C4H12Al2B12Cl12 (P21/c, #14) was studied in r2SCAN+D3(BJ), where its V/N equals 15.3 Å³/atom. Experimentally, C4H12Al2B12Cl12 (P21/c) has a volume of 15.47 Å³/atom (100 K, diffraction).

MnZn4Sn intermetallic (R3m, #160) was studied in PET-OMat-S (machine-learned potential) (remark: doubtful), where its θD^el equals 163.7 K.

PdCo2AsTe (P21/m, #11) was studied in SG4, where its density of states within about 0.2 eV of the Fermi energy equals 0.452 states/eV per atom.

Tl5AuO2Se (P4/mmm, #123) (on the lattice of Cs5AuO2Se) was studied in DFT-HSE06, where its calculated direct gap Eg,dir equals 0.812 eV.

Pu2Pt2In intermetallic (P4/mbm, #127) was studied in DFT-HSE06 (remark: not the ground state), where its calculated electronic band gap equals 0.00 eV.

Within MACE-MPA-0 (machine-learned potential), Nb4Au (Fmmm) is found to have a V/N of 18.1 Å³/atom.

BaSiH6 (Fm-3m, #225) was studied in DFT-PBEsol (remark: doubtful), where its harmonic average of the effective mass of holes over crystal directions equals 0.667 m₀.

MgSnC2N4 (R-3m, #166) was studied in DD-r2SCANH, where its calculated direct gap Eg,dir equals 3.377 eV.

Within DFT-r2SCAN, the strontium hafnium titanium oxide Sr3HfTiO7 (I4mm, #107) (+1.5% biaxial strain in the (110) plane) is found to have a strain energy of 5.226 meV atom⁻¹ and an average in-plane stress (tensile positive) of 4.136 GPa.

Within DFT-r2SCAN, the titanium platinum nickel silicide TiPtNi2Si4 (Pm, #6) (-2% uniaxial strain along [001]) is found to have a V/N of 13.7 Å³/atom.

Within r2SCAN+rVV10, the niobium platinum telluride NbPtTe4 (P2/m, #10) is found to have a density of states within about 0.2 eV of the Fermi energy of 0.634 states/eV per atom.

Within DFT-r2SCAN, C16H4F6As2S2 (P-1, #2) (remark: doubtful: it includes the strain energy of another functional's geometry) is found to have a formation energy from the elements of -0.32 eV atom⁻¹.